GAM predicts that N in P-1 (+0.75% uniaxial strain along [010]) has an electron effective mass m* of 1.36 m_e. DFT-r2SCAN gives TiNbGe2Si2 in C2 (-0.8% uniaxial strain along [010]) a DOS near E_F (about ±0.2 eV) of 0.269 states/eV per atom, an E_strain of 0.891 meV per atom and a σ_uniaxial (tensile > 0) of -2.174 GPa. PET-OMat-S (machine-learned potential) predicts that Cs2LiMnI6 in P-3m1 (remark: without LO-TO splitting) has an ω_max(Γ) of 223 1/cm. DFT-r2SCAN predicts that CsAlSe2 in Immm (at 8 GPa) has a strong optical absorption onset E_onset at 10 μm⁻¹ of 4.184 eV, an optical reflectance for 589 nm light of 16.65 %, a n at 589 nm of 2.379, an imaginary part of the refractive index at 589 nm of 0.000, a n at 193 nm of 2.891 and an imaginary part of the refractive index at 193 nm of 1.518. DFT-PBEsol predicts that Rb2CuNiCl6 in P-3m1 (remark: doubtful) has a mean atomic volume of 24 Å3/atom. DFT-r2SCAN gives CdHg3S2TeSe in Imm2 (Imm2 order with 50% unlike pairs) a calculated energy gap of 0.0 eV. DFT-HSE06 predicts that NbV7B8 in C2 (+1% biaxial strain in the (001) plane) has a calculated energy gap of 0.0 eV. SevenNet-0+D3(BJ) (machine-learned potential) gives Ca2InSbO6 in R3 an incompressibility of 133 GPa. DFT-HSE06 predicts that MnNi5 in P-62m (remark: doubtful) has a mean atomic volume of 12 Å3/atom. DFT-r2SCAN predicts that Ta7Co in I4/mmm has a mean atomic volume of 17 Å3/atom. DFT-PBEsol gives uranium(V,VI) oxide (U3O8) in Cmmm (started as Cmmm) a magnetization M of 0.2 μB/atom. AK13 gives SrCaFeN2 in C2/m (-1.5% uniaxial strain along [100]) a magnetization M of 0.0 μB/atom. DFT-r2SCAN gives dicalcium ruthenate (Ca2RuO4) in Cmce (at 4 GPa) a mean atomic volume of 12 Å3/atom. In the lab, Ca2RuO4 (Pbca) at ambient pressure shows a volume of 12.69 Å³/atom (diffraction). r2SCAN+rVV10 gives SiBi4Se7 in P-3m1 (-1.5% biaxial strain in the (0001) plane) a mean atomic volume of 27 Å3/atom. DFT-HSE06 predicts that CaAg2PbSSe3 in P1 (at 1.5 GPa) has a calculated energy gap of 0.0 eV. DFT-PBEsol predicts that BaMoSe4 in I41/a has a calculated energy gap of 0.5 eV. mBEEF gives Fe6PtPd in Fm-3m a DOS near E_F (about ±0.2 eV) of 1.006 states/eV per atom, a spin polarization near the Fermi level of -70.12 % and a largest single-site spin moment (m_max) of 2.999 μB. DFT-r2SCAN gives In4Al3Sb7 in R3m (R3m order with 43% unlike pairs) a ΔE relative to the R3m ordered structure (29% unlike pairs) of -0.853 meV per atom. DFT-HSE06 predicts that tetragonal perovskite strontium tin oxide (+1.5% biaxial strain in the (001) plane) has a strain along the (001) plane normal of -0.965 %. r2SCAN+rVV10 predicts that MoTiSe2Te2 in P3m1 (at 1.5 GPa) has a DOS near E_F (about ±0.2 eV) of 0.392 states/eV per atom. DFT-PBEsol gives TaWSe5 in C2/c a DOS near E_F (about ±0.4 eV) of 0.627 states/eV per atom. DFT-HSE06 predicts that LiMnPO in Pmma has a largest single-site spin moment (m_max) of 3.210 μB. HSE06+D3(BJ) predicts that C3H6Cl6Si3 in P-1 (at 2 GPa) (remark: doubtful) has an electron effective mass m* of 1.83 m_e. PET-OMAD-S (machine-learned potential) gives Hf3TaP4 in P3m1 an incompressibility of 160 GPa.